Simulation summary

compound	space group	system	theory	result	experiment
orthorhombic ordered In0.2Ga0.2Al0.6P	Imm2	lattice parameters set to InGaAl3As5 values	PBEsol	calculated energy band gap 1.23 eV	-
Ga7AlP2As6	R3	+2.4% biaxial strain in the (0001) plane, other dimensions held	PET-OMat-S+D3(BJ) (machine-learned potential)	energy relative to the unstrained structure 11.94 meV/atom; mean biaxial stress (tension positive) 3.672 GPa	-
tetragonal Ni2B (dinickel boride)	I4/mcm	-	PET-OMat-S (machine-learned potential)	atomic volume 8.7 Å³/atom	volume 8.82 Å³/atom (diffraction)
HfSiGe2	P-4m2	-	PBE	mass density 5.782 g cm⁻³; average nearest-neighbor distance ⟨dNN⟩ 2.497 Å; lattice parameter a 4.023 Å; lattice parameter c 6.245 Å; mean Hf-site bond distance (CN = 4) 2.656 Å	-